Crystal; Space group; System; experimental value; Functional; Remark; Theoretical band gap [eV]
tantalum silicide Ta2Si; #140; -; band gap 0 eV (metallic, no gap); r²SCAN; -; 0.0
MnP-type PtSi; -; (001) surface, 12.0 Å thick film; bulk PtSi (B31, Pnma): band gap 0 eV (a metal, no gap); LDA (VWN); -; 0.0
Sn4S5Se3; Cm; -; SnS1.25Se0.75 (alloy, P-3m1): optical gap 1.71 eV (300 K, piezoreflectance); HSEsol; -; 1.2
beta-Si3N4; -; (0001) surface, 7.3 Å thick film; bulk Si3N4 (amorphous): band gap 5.0 eV (approximate value); HSE06@PBE; -; 3.3
TiPI; #156; free-standing 2D crystal, 2 layers thick; -; PBE; doubtful: the gap is so narrow that the bands may be crossed or inverted; 0.0
platinum palladium nickel germanide PtPdNi2Ge4; #6; -; -; PBE; -; 0.0
CrSe; P63/mmc; (11-20) surface, 3.7 Å film; -; PBEsol; not the ground state; 0.0
W-Ta compound W2Ta; #164; -; -; PBE; -; 0.0
cubic BAs; #216; -; band gap 1.82 eV (zincblende); PBE0@PBE; -; 2.5
ordered Mg0.5Cd0.5O; #6; -; -; PBEsol; -; 0.6
gallium telluride Ga2Te3; #9; (010) surface, 12.9 Å thick film; bulk Ga2Te3 (defect zincblende, F-43m): band gap 1.35 eV; HSE06@PBE; -; 1.2
InYAl2N4; P3m1; -; -; PBE; -; 1.4
wurtzite CdS; #186; (10-10) surface, 3.6 Å thick film; bulk CdS (P63mc): band gap 2.41 eV; HSE06@PBE; -; 2.9
cobalt nickel silicide CoNi2Si6; #71; (001) surface, 22.9 Å thick film; -; PBE; -; 0.0
rhombohedral LaGaO3; R-3c; (11-20) surface, 5.5 Å film; bulk LaGaO3 (Pnma): band gap 4.4 eV; PBEsol; -; 3.0
potassium phosphide K3P; #194; (0001) surface, 20.3 Å thick film; -; PW91; -; 0.3
ordered Al0.125In0.875P0.75As0.25; #5; -; -; HSEsol; -; 1.1
Cd2ZnS2Se; #156; (11-20) surface, 6.2 Å thick film; -; LDA; -; 1.7
ordered AlP0.5Sb0.5; #160; (11-20) surface, 8.2 Å thick film; -; PBEsol; -; 0.8
ordered Ca3AsCl1.5Br1.5; #115; -; -; PBEsol; -; 1.6
Nb2Mo3; C2/m; (100) surface, 6.5 Å film; -; LDA; -; 0.0
scandium indium selenide ScInSe3; #156; -; -; HSE06; -; 1.8
In2AlP2Sb; #107; (100) surface, 3.7 Å thick film; -; r²SCAN; -; 0.0
Ba-Au compound BaAu2; #191; (11-20) surface, 4.8 Å thick film; -; PBEsol; -; 0.0